DFT (r2SCAN) gives the neutral fluorine interstitial (F_i) in RaMn2O3 (C2/m, no. 12) (36-atom supercell) a net spin moment of the cell of 1 μB and a largest spin moment on one atom of 4.186 μB.
TM gives the (1 0 0) surface plane of CaAu2Si2 (I4/mmm, no. 139) (film 8.6 angstroms in thickness) a work function of 4.16 eV.
DFT (r2SCAN) gives a neutral zinc monovacancy (V_Zn) in Rh4ZnGe2 (P4/mmm, no. 123) (28-atom cell, chemical potentials of the pure elements) a formation energy of 1.24 eV.
DFT (PBEsol) gives the (0 0 1) surface plane of LiCeSn2 (Cmcm, no. 63) (film 9.0 angstroms in thickness) a magnetic moment of 0.20 μB/atom.
hybrid DFT (HSE06) predicts that neutral antimony on the nickel site (Sb_Ni) in LaNiSb2 (P4/nmm, no. 129) (32-atom supercell) has a density of states within about 0.4 eV of the Fermi level of 0.385 states/eV per atom.
hybrid DFT (HSE06) predicts that the (110) surface of CaYCu2Ga4 (Amm2) (5.3 Å film) has a work function of 3.91 eV.
HSE06+D3(BJ) gives As substituting for Se (site 1 of 7) in In5Ga3TeSe7 (Pm) (3.57% As) a computed widest gap near the Fermi level of 0.936 eV and a computed gap between filled and empty levels of 0.000 eV.
HISS predicts that the (11-20) surface plane of LiCrSe2 (R-3m, no. 166) (film 7.3 angstroms in thickness) has a magnetic moment of 0.75 μB/atom.
DFT (PBEsol) gives the (1 1 0) surface plane of La3Ag2Zn (P4/mmm, no. 123) (film 10.6 angstroms in thickness) a computed band gap of 0.00 eV.
DFT (LDA) gives tetragonal GeS2 (I-42d, no. 122) (remark: doubtful: it relaxed to a cell whose proportions differ from the given one's by over 8%) a formation energy of -0.42 eV/atom. Experimentally, GeS2 (P21/c) has a formation enthalpy of -125 kJ/mol (at 298 K, by fluorine bomb calorimetry).
MACE-MPA-0 (machine-learned potential) gives the (11-20) surface plane of Sc4ZnC2Bi (P-6m2, no. 187) (film 5.0 angstroms in thickness) a surface energy of 1.28 J/m2.
DFT (PBEsol) predicts that Cs3Ag2Cl3Br2 (I4/mmm) has a formation energy of -1.36 eV/atom.
MACE-MPA-0 (machine-learned potential) gives Ca2WO5 (C2, no. 5) a bulk modulus of 80 GPa.
HISS predicts that the (11-20) surface plane of CdCo2F6 (P-31m, no. 162) (film 10.3 angstroms in thickness) has a largest spin moment on one atom of 2.744 μB.
DFT (LDA) predicts that the (0001) surface plane of Bi2S3 (R-3c, no. 167) (film 6.2 angstroms in thickness) has a surface energy of 0.46 J/m2.
DFT (LDA) gives CrAg3Se4 (P-43m, no. 215) a density of states within about 0.4 eV of the Fermi level of 0.508 states/eV per atom, a spin polarisation near the Fermi level of 50.29 % and a largest spin moment on one atom of 1.867 μB.